{"compound": "MnBa4OS4", "space_group": "P4/nmm", "method": "r²SCAN", "largest atomic magnetic moment [μ_B]": 4.19, "volume magnetization μ0M [T]": 0.00, "energy of the lowest non-ferromagnetic order relative to the ferromagnetic state [meV per magnetic atom]": -25}
{"compound": "Cd3PCl3", "space_group": "P-3m1", "method": "PBE", "net magnetization [μB per atom]": 0.00}
{"compound": "SnO2", "space_group": "I4/m", "method": "r²SCAN", "r2SCAN electronic dielectric constant": 3.37, "experiment": "SnO2 (P42/mnm): electronic permittivity = 4.05 (average over crystal directions)"}
{"compound": "Al3Fe3YLu2", "space_group": "R-3m", "method": "r²SCAN", "density [g/cc]": 7.11, "ΔE vs. competing phases [meV/atom]": 21, "E_coh [eV/atom]": 4.48, "DOS at EF [per eV per atom]": 0.49}